Within r2SCAN, EuOs4B4 in P42/n is found to have an average Bader charge of Eu of 1.48 e, an average Bader charge of Os of -0.21 e and an average Bader charge of B of -0.16 e.

Within r2SCAN, In5Sb (indium antimonide) in P-62m is found to have a CIELAB lightness L* of 95, an a* value of -1, a CIELAB b* of 0.00 and a C* value in CIELAB color space of 1.

Within r2SCAN, CsBrF4 in C2/c is found to have a ΔE_hull of 7 meV per atom, an E_coh of 2.67 eV atom⁻¹ and a density of 3.75 g/cc.

intermetallic Ba5CaMg6 in Immm was studied in r2SCAN, where its formation enthalpy equals -0.05 eV atom⁻¹.

Within r2SCAN, CuPd3Se6 (copper palladium selenide) in R3 is found to have a hyperbolic bandwidth of 0.00 eV and an interband ε_2 averaged over 800–2500 nm of 54.

Within HSE06, SrZnPoO5 in C2/c is found to have a calculated lowest direct bandgap of 2.08 eV, a calculated band-gap energy (incl. SOC) of 2.08 eV and a calculated SOC-corrected minimum direct gap of 2.12 eV.

Y6CuS4 (yttrium copper sulfide) in Cmcm was studied in r2SCAN, where its average QTAIM atomic volume of Y equals 17.8 Å3, its average QTAIM atomic volume of Cu equals 36.2 Å3 and its average QTAIM atomic volume of S equals 26.8 Å3.

Within r2SCAN, Cs2HfTe3O12 in R-3m is found to have a conduction-band density-of-states effective mass of 0.42 m_e, a conduction band effective density of states N_c at 300 K of 6.8e+18 per cm³, a CB1–CB2 separation of 3.14 eV, an effective mass of holes of 2.9 m_e, a valence-band density-of-states effective mass of 8.5 m_e and a valence band effective density of states N_v at 300 K of 6.2e+20 per cm³.

Experimentally, LaBS3 (Pna21) has a band gap of 2.9 eV (powder, diffuse reflectance). LaBS3 in C2/m was studied in HSE06, where its calculated band-gap energy equals 2.85 eV.

intermetallic TiCoPt6 in P4/mmm was studied in r2SCAN with spin–orbit coupling, where its μ_orb of Ti (spins ∥ c) equals 0.009 μ_B, its μ_orb of Co (spins ∥ c) equals 0.074 μ_B, its local orbital moment on Ti for spin quantisation along the a axis equals 0.007 μ_B and its local orbital moment on Co for spin quantisation along the a axis equals 0.084 μ_B.

C14H12N2NiO4 in P21/c was studied in r2SCAN+rVV10, where its nearest-neighbour bond length d(H–O) equals 0.99 Å, its nearest-neighbour bond length d(H–C) equals 1.08 Å, its nearest-neighbour bond length d(N–C) equals 1.29 Å, its nearest-neighbour bond length d(C–O) equals 1.31 Å, its shortest C–C bond length equals 1.38 Å and its nearest-neighbour bond length d(Ni–O) equals 1.83 Å.

NaInGa2Cl8 (sodium indium gallium chloride) in P-3 was studied in r2SCAN+rVV10, where its In 5s PDOS per atom integrated over occupied states equals 2.0, its VBM-referenced center of mass of the occupied In 5s partial DOS equals -1.23 eV, its In 5p PDOS per atom integrated over occupied states equals 0.6, its Ga 4s PDOS per atom integrated over occupied states equals 0.8, its VBM-referenced center of mass of the occupied Ga 4s partial DOS equals -7.87 eV and its Ga 4p PDOS per atom integrated over occupied states equals 1.5.

Within r2SCAN, Ca2Pd2Cu in Immm is found to have a ħω_p of 4.77 eV, an RMS Fermi velocity of 7.60 ×10⁵ m/s, a λ × ρ_0 of 16.7 ×10⁻¹⁶ Ω m², a lowest plasma frequency ω_p of 4.17 eV, a maximum plasma frequency of 5.10 eV and a ρλ along the most favorable axis of 14.5 ×10⁻¹⁶ Ω m².

Within r2SCAN+rVV10, C12H14N2O4SZn in P-1 is found to have a conduction-band density-of-states effective mass of 4.4 m_e, a conduction band effective density of states N_c at 300 K of 2.3e+20 per cm³, a CB1–CB2 separation of 0.05 eV, an effective mass of holes of 13 m_e, a valence-band density-of-states effective mass of 11 m_e and a valence band effective density of states N_v at 300 K of 8.7e+20 per cm³.

Within r2SCAN+rVV10, Ti2TeSe3 in Pm is found to have a Ti 3d PDOS per atom integrated over occupied states of 2.7, a mean energy of the filled titanium 3d states measured from the Fermi level of -2.88 eV, a Te 5s PDOS per atom integrated over occupied states of 1.8, a mean energy of the filled tellurium 5s states measured from the Fermi level of -11.13 eV, a Te 5p PDOS per atom integrated over occupied states of 4.3 and a mean energy of the filled tellurium 5p states measured from the Fermi level of -2.64 eV.

intermetallic VCo2Zn in Fm-3m was studied in r2SCAN, where its ε_1 at 633 nm equals 15 and its imaginary permittivity ε″ at 633 nm equals 32.